Calculated properties

## WRuIr2O8 (space group #65)
PBE results
density of states within about 0.4 eV of the Fermi energy: 0.399 states/eV per atom
polycrystalline shear modulus in the Voigt-Reuss-Hill approximation: 89.71 GPa
VRH Young's modulus: 241.4 GPa
Poisson's ratio (Hill): 0.345
polycrystalline longitudinal sound velocity: 6.189 km/s
speed of sound (shear waves, polycrystal): 3.009 km/s

## orthorhombic perovskite scandium aluminate, -3% axial strain in the [001] direction
PBEsol results
length of lattice vector a: 5.257 Å
lattice parameter b: 7.290 Å
length of lattice vector c: 4.777 Å
ρ: 4.351 g/cm3
mean nearest-neighbour (NN) spacing: 1.912 Å
shortest center-to-vertex distance in the Al coordination polyhedron: 1.865 Å
experiment: ScAlO3 (Pnma): a = 5.232, b = 7.204, c = 4.937 Å (diffraction, on the paper's own axes); unstrained ScAlO3 (perovskite, Pnma): density = 4.28 g/cm³